DFT results

NaCuZrSe3 in Cmcm by HSE06 -> calculated least direct gap 0.97 eV, calculated band gap with spin-orbit coupling 0.86 eV; vs expt.: NaCuZrSe3 (Pnma): band gap = 1.0 eV (powder, diffuse reflectance)
Ir2Zn2B (iridium zinc boride) in #63 by HSE06 -> calculated band gap 0.00 eV
ReCd11As24 (rhenium cadmium arsenide) in #21 by r2SCAN -> volume 25.1 Å³/atom
Ta3Zn3C (tantalum zinc carbide) in #227, (111) surface by r2SCAN -> adsorption energy of H by r2SCAN -1.34 eV
Na2AgGdBr6 in C2 by r2SCAN+rVV10 -> volume 29.6 Å³/atom
Mg4Te3Se in P-4m2 by DD-r2SCANH with spin-orbit coupling -> calculated band gap 3.56 eV
Hf3Te in P4/nmm by r2SCAN -> net magnetic moment 0.00 μB/atom
Li3Ba2TaN4 in C2/c by r2SCAN -> electronic permittivity by r2SCAN 5.35
Ni4Ir3 in I4/mmm by r2SCAN -> bulk modulus 258 GPa
VFe6Ge in P4/mmm by r2SCAN -> formation energy -0.09 eV/atom
Gd2Ni2Zn intermetallic in #127, (110) surface by r2SCAN -> surface energy 1.28 J/m2
ZnIn2GeN4 in #121, (102) surface by r2SCAN -> surface energy 1.66 J/m2
Mg2Al2Po5 in P-3m1, (0001) surface by HSE06, as a correction to r2SCAN+rVV10 -> ionisation energy by HSE06 4.35 eV, electron affinity by HSE06 4.09 eV
LaFeO3 perovskite in #62, (121) surface by r2SCAN (remark: perhaps lowered by a distortion) -> surface energy 1.09 J/m2
Mo24ZnSi7 in Im-3 by r2SCAN -> bulk modulus 263 GPa
Ag2HgSnTe3S in Cm by r2SCAN+rVV10 -> volume 30.7 Å³/atom